Simulation summary

r2SCAN meta-GGA predicts that NiSiGe [Pmn2_1] has a volume of 14 Å³/atom.
r2SCAN meta-GGA gives ZnPtO3 [R3c] a volume of 11 Å³/atom.
HSE06 hybrid DFT gives hcp Al [P6_3/mmc] a volume of 16 Å³/atom. Experimentally, Al (Fm-3m) has a volume of 16.60 Å³/atom (diffraction).
DFT (PBEsol) gives Mg5InZn [P4/mmm] a volume of 22 Å³/atom.
HSE06 hybrid DFT predicts that CrB-type YSi [Cmcm] (-1.6% uniaxial strain along [100]) has a volume of 21 Å³/atom.
vdW-DF predicts that LiCuGa2Se4 [I-4] has a volume of 25 Å³/atom.
MACE-MPA-0 (machine-learned potential) predicts that MgCdS2 [I4_1/amd] has a volume of 19 Å³/atom.
PBEsol+D3(BJ) gives Sr2SSe [R3m] a volume of 27 Å³/atom.